Experimentally, Mg3Pt (P63cm) has a formation enthalpy of -215.6 kJ/mol, or -0.5586 eV/atom (powder, 298 K, solution calorimetry). Within DFT-r2SCAN, Mg3Pt in P6_3cm is found to have an energy of formation of -0.6 eV/atom. Within DFT-r2SCAN, Zn2BeO3(100) surface in Imm2 is found to have an ionization energy of 6.3 eV. MgZn3O4 in Pmn2_1 was studied in GLLB-SC, where its theoretical excess of the least direct gap over the band gap in GLLB-SC equals 0.00 eV. Within DFT-r2SCAN, WMo3BC3 in P-6m2 is found to have a bulk modulus of 346 GPa. Within DFT-HSE06, Ti3HBr5 in Cm is found to have a theoretical band gap of 1.1 eV. Within r²SCAN+rVV10, K2NaInSb2 in Ibam is found to have an energy of formation of -0.6 eV/atom. Within DFT-r2SCAN, Cs3Ca2F7 in I4/mmm is found to have a net moment of 0.0 μB/atom. cubic perovskite BaNbO3(100) surface in Pm-3m (slab: large) was studied in RPBE, where its adsorption energy of OH by RPBE equals -1.52 eV. Within DFT-r2SCAN, inverse spinel magnesium aluminate in P4_122 is found to have a net moment of 0.0 μB/atom. Ca6Cd2As2S5 in R-3m was studied in DFT-HSE06, where its theoretical least direct gap equals 1.46 eV. Within DFT-HSE06, Ca2La2MgC9 in Pn-3m is found to have a theoretical band gap of 1.4 eV. Within r²SCAN+rVV10, a (001) slab of SbO2(NO3) in P2_1/c is found to have a semilocal ionisation energy of 8.86 eV and a semilocal electron affinity of 6.08 eV. Experiment gives GaSb (F-43m) a formation enthalpy of -41.8 kJ/mol (298 K). Within r²SCAN+rVV10, cubic gallium antimonide is found to have an energy of formation of -0.2 eV/atom. NaCa3Mn6O16 in Cm was studied in DFT-r2SCAN, where its volume equals 11 Å³/atom. Within DFT-HSE06, SnO(SO4) in P2_12_12_1 is found to have a volume of 14 Å³/atom. Within DFT-r2SCAN, CsCo2Al9 in P6/mmm is found to have a volume of 18 Å³/atom.